Formula & Symmetry & System & Method & Remark & Result & observed \\
\hline
AgCd2GaS4 & Pmn21 & Ti_{Ga} defect, substitution level 1/4 & MACE-MPA-0 (machine-learned potential) & - & substitution energy -1.1 eV & - \\
SSc2Si & - & (11-20) thin film, around 7 Å thick, {110} surface in the parent cubic setting, substitutional Y on the outermost Sc sites & HSE06 hybrid DFT & doubtful & mean density of states in a window of roughly ±0.2 eV centred on EF 0.289 states/eV per atom & - \\
AlIrMgRh & F-43m & Ir_{Rh}^0 defect, 32-atom simulation cell & r2SCAN meta-GGA & - & mean density of states in a window of roughly ±0.4 eV centred on EF 0.287 states/eV per atom & - \\
Ga3In2P2Sb3 & Cm & Va_{P}^0 defect (next to 3 Ga and 1 In), pure-element reservoirs, 30-atom supercell & OFR2 & doubtful: it includes the strain energy of another functional's geometry & defect formation energy 2.4 eV & - \\
BaCuPt & P-6m2 & Sr_{Ba} defect, substitution level 1/8 & r2SCAN meta-GGA & - & mean density of states in a window of roughly ±0.4 eV centred on EF 0.396 states/eV per atom & - \\
MoO6Zr2 & C2/m & - & r2SCAN+rVV10 & - & calculated energy band gap 0.0 eV & - \\
beta-lutetium pyrosilicate & - & Hf_{Lu} defect, substitution level 1/6 & BLYP & - & calculated largest gap near EF 4.492 eV; calculated energy separation between the highest filled and lowest empty states 0.000 eV & undoped Lu2Si2O7 (C2/m): optical gap = 7.15 eV (10 K, exciton peak in synchrotron VUV luminescence excitation) \\
AlIn3NP3 & Cm & - & HSE06 hybrid DFT & - & calculated energy band gap 0.0 eV & - \\
Ga2Se2Te & I41md & Ti_{Ga} defect, substitution level 1/16 & r2SCAN+rVV10 & - & calculated largest gap near EF 0.814 eV; calculated energy separation between the highest filled and lowest empty states 0.627 eV & - \\
In4AlP2As3 & Cm & Hg substituting for In (site 2 of 4), 1 in 12 & HSEsol & doubtful: a missing or small moment may come from starting with too little spin, or none & M_tot per cell 0.000 μ_B; maximum local spin moment 0.000 μ_B & - \\
Hf2S4Se2Ta & P3m1 & Va_{S}^0 defect (site 2 of 4), pure-element reservoirs, 36-atom supercell & r2SCAN+rVV10 & - & defect formation energy 3.0 eV & - \\
CuLaPdSb2 & P4/nmm & Va_{Sb}^0 defect (4-fold site), pure-element reservoirs, 40-atom supercell & HSE06 hybrid DFT & doubtful: it includes the strain energy of another functional's geometry & defect formation energy 0.7 eV & - \\
CoNi3Cu2Al6 & Amm2 & neutral Ni vacancy (site 3 of 3), 24-atom cell & r2SCAN meta-GGA & - & mean density of states in a window of roughly ±0.4 eV centred on EF 0.390 states/eV per atom & - \\
Mg2Cd2ZnS5 & Imm2 & (100) surface, 8.0 Å film & r2SCAN+D3(BJ)-ATM & - & E_surf 0.6 J m-2 & - \\
TaTi8(100) surface & I4/mmm & d_slab = 8.7 Å & r2SCAN meta-GGA & - & E_surf 2.0 J m-2 & - \\
Pb3Se4Sn(100) surface & I4/mmm & d_slab = 6.1 Å & BEEF-vdW & doubtful: it includes the strain energy of another functional's geometry & E_surf 0.2 J m-2 & - \\
Au6AgIn2 & P42/mnm & (100) surface, 17.8 Å film & vdW-DF-cx & - & mean density of states in a window of roughly ±0.2 eV centred on EF 0.322 states/eV per atom & - \\
4H-GeC & P63mc & neutral Ge vacancy (site 1 of 2), 32-atom cell & DFT-LDA & - & calculated largest gap near EF 1.100 eV; calculated energy separation between the highest filled and lowest empty states 0.000 eV & - \\
Al4Co3Ni2Ru3 & P2/m & - & PBEsol+DMFT & - & calculated energy band gap 0.0 eV & - \\
BPt2Yb & P6222 & Va_{Yb}^0 defect, pure-element reservoirs, 36-atom supercell & DFT (PBEsol) & - & defect formation energy 4.4 eV & - \\
Ge2HgS2(11-20) surface & R-3m & d_slab = 5.4 Å & optB88-vdW & - & valence band maximum below the vacuum level 4.7 eV & - \\
ScTeI & - & sheet & HSE06 hybrid DFT & - & valence band maximum below the vacuum level 5.7 eV & - \\
B3Ir3Ni & R-3 & Se_{B} defect, 8.33% Se doping & r2SCAN meta-GGA & - & lattice parameter along the a axis 6.265 angstrom; c-axis lattice parameter 14.14 angstrom; average of the 8 shortest interatomic distances from the doping site 2.553 angstrom; per-atom volume change ΔV/V0 4.586 % & - \\
AlCo3Ga2(110) surface & P4/mmm & d_slab = 6.0 Å & r2SCAN meta-GGA & - & mean density of states in a window of roughly ±0.2 eV centred on EF 0.779 states/eV per atom & - \\